Task: estimate the MACE-MPA-0 (machine-learned potential) result for orthorhombic LiInSeTe (I212121, #24).
Answer: volume per atom 30 Å3/atom

Q: What does PBEsol give for monoclinic PbTiTa2Se8 (Cm, #8) (biaxially strained by +0.8% in the (001) plane)?
A: The volume per atom is 27 Å3/atom.

In the lab, NaAgO (I4/mmm) shows a volume of 17.43 Å³/atom (diffraction).
Task: estimate the r2SCAN result for tetragonal NaAgO (I4/mmm, #139) (I4/mmm starting geometry).
Answer: volume per atom 17 Å3/atom

Task: estimate the r2SCAN result for Cu3Au-type Pt3Cd.
Answer: volume per atom 16 Å3/atom

Q: What does CHGNet 0.3.0 (machine-learned potential) give for monoclinic Ti6CN5 (P2/m, #10) (biaxially strained by +1.6% in the (001) plane)?
A: The volume per atom is 10 Å3/atom.

In the lab, YAlO3 (P63/mmc) shows a volume of 12.34 Å³/atom (diffraction).
Task: estimate the r2SCAN result for rhombohedral yttrium orthoaluminate (YAlO3) (R-3c, #167).
Answer: volume per atom 10 Å3/atom

Task: estimate the PBEsol result for tetragonal zirconium(IV) sulfide (ZrS2) (P42/nmc, #137).
Answer: volume per atom 20 Å3/atom

Task: estimate the MACE-MPA-0 (machine-learned potential) result for tetragonal W3Si (P42/nbc, #133).
Answer: volume per atom 15 Å3/atom

Q: What does PET-MAD-S 1.6 (machine-learned potential) give for monoclinic Pd2TeSeS2 (Pc, #7)?
A: The volume per atom is 23 Å3/atom.

Q: What does PBEsol give for trigonal ZrWAlC (P-3m1, #164) (ordered P3m1 structure with 0% unlike-atom pairs)?
A: The volume per atom is 15 Å3/atom.

Q: What does GFN1-xTB (tight binding) give for Cu2ClBr (R-3m)?
A: The volume per atom is 18 Å3/atom.

Q: What does PBEsol give for tetragonal NiGa4 (I4/mmm, #139)?
A: The volume per atom is 17 Å3/atom.

Q: What does PBEsol give for L10 PdFe (non-spin-polarized)?
A: The volume per atom is 12 Å3/atom.

Experimentally, MnFe2O4 (Fd-3m) has a volume of 10.96 Å³/atom (diffraction).
Task: estimate the PBE+U result for spinel Mn ferrite (Fd-3m, #227).
Answer: volume per atom 11 Å3/atom

Task: estimate the PET-OMAD-S (machine-learned potential) result for orthorhombic GeSiO4 (Cmmm, #65) (biaxially strained by +1% in the (100) plane).
Answer: volume per atom 9 Å3/atom

Q: What does MACE-MPA-0 (machine-learned potential) give for CaLaTi2O6 (Fm-3m)?
A: The volume per atom is 12 Å3/atom.